LiPtIn<sub>2</sub> in Fm-3m was studied in r2SCAN meta-GGA, where its bulk elastic modulus equals 101 GPa.

Within r²SCAN+U, MnB<sub>2</sub>O<sub>4</sub> in P2<sub>1</sub>/c is found to have a bulk elastic modulus of 176 GPa.

Within r2SCAN meta-GGA, Ti<sub>4</sub>Ga<sub>3</sub>Al in Pmmm is found to have a bulk elastic modulus of 127 GPa.

Within r²SCAN+rVV10, AgHg2InS4 in I-42m is found to have a bulk elastic modulus of 62 GPa.

Within r2SCAN meta-GGA, YFePt<sub>6</sub> in P4/mmm is found to have a bulk elastic modulus of 211 GPa.

B19 AuCd in Pmma was studied in r2SCAN meta-GGA, where its bulk elastic modulus equals 104 GPa.

Within r²SCAN+rVV10, SrYAuSe3 in Cmcm is found to have a bulk elastic modulus of 55 GPa.

Within r2SCAN meta-GGA, Rh5Sn7 in I4mm is found to have a bulk elastic modulus of 132 GPa.

Na4Mg(SCN)6 in P-31c was studied in r2SCAN meta-GGA, where its bulk elastic modulus equals 14 GPa.

Within r2SCAN meta-GGA, Y<sub>7</sub>Ni<sub>2</sub>Te<sub>2</sub> in Imm2 is found to have a bulk elastic modulus of 62 GPa.

arsenolite (arsenic trioxide) in Fd-3m was studied in r²SCAN+rVV10, where its bulk elastic modulus equals 14 GPa. As measured, As4O6 (Fd-3m) has a bulk modulus of 7 GPa (synchrotron powder XRD equation of state).

YPt<sub>7</sub>P<sub>2</sub> in I4/mmm was studied in r2SCAN meta-GGA, where its bulk elastic modulus equals 205 GPa.

Within r2SCAN meta-GGA, BiSnSbO<sub>6</sub> in P312 is found to have a bulk elastic modulus of 146 GPa.

AgInSeS in Cc was studied in r²SCAN+rVV10, where its bulk elastic modulus equals 52 GPa.

NdMn<sub>2</sub>Ge<sub>2</sub> in I4/mmm was studied in r2SCAN meta-GGA, where its bulk elastic modulus equals 83 GPa.

Li<sub>2</sub>CdGe in Fm-3m was studied in r2SCAN meta-GGA, where its bulk elastic modulus equals 45 GPa.

Ti<sub>3</sub>IrN in Cmcm was studied in r2SCAN meta-GGA, where its bulk elastic modulus equals 217 GPa.

YCo4Sn2Ge4 in I-42m was studied in r2SCAN meta-GGA, where its bulk elastic modulus equals 133 GPa.

Within r²SCAN+rVV10, Sr4Pd in I4/mmm is found to have a bulk elastic modulus of 17 GPa.

Within r2SCAN meta-GGA, NiRhP in P4/nmm is found to have a bulk elastic modulus of 238 GPa.

Sc2GaGe in P21/m was studied in r2SCAN meta-GGA, where its bulk elastic modulus equals 91 GPa.

Within r2SCAN meta-GGA, Y<sub>3</sub>WAl<sub>3</sub>Ge<sub>2</sub> in P-62m is found to have a bulk elastic modulus of 94 GPa.

Within r²SCAN+rVV10, monoclinic silicon arsenide in C2/m is found to have a bulk elastic modulus of 33 GPa.

Within r2SCAN meta-GGA, Ti<sub>2</sub>IrZn in P4/mmm is found to have a bulk elastic modulus of 180 GPa.

HfCoSn in P-62m was studied in r2SCAN meta-GGA, where its bulk elastic modulus equals 149 GPa.

Within r2SCAN meta-GGA, TaNb<sub>3</sub>Ga<sub>2</sub>C<sub>2</sub> in P3m1 is found to have a bulk elastic modulus of 193 GPa.

HfTiCuAu in P4mm was studied in r2SCAN meta-GGA, where its bulk elastic modulus equals 147 GPa.

Within r2SCAN meta-GGA, HfPd4Au3 in P4/mmm is found to have a bulk elastic modulus of 174 GPa.

alpha-yttrium fluorosulfide was studied in r2SCAN meta-GGA, where its bulk elastic modulus equals 114 GPa.

CuInTe2 in R3m was studied in r²SCAN+rVV10, where its bulk elastic modulus equals 50 GPa. As measured, CuInTe2 (chalcopyrite, I-42d) has a bulk modulus of 36 GPa.

CaIrPtSi<sub>2</sub> in P4/nmm was studied in r2SCAN meta-GGA, where its bulk elastic modulus equals 153 GPa.

ZnPSeS<sub>2</sub> in C2/m was studied in r²SCAN+rVV10, where its bulk elastic modulus equals 33 GPa.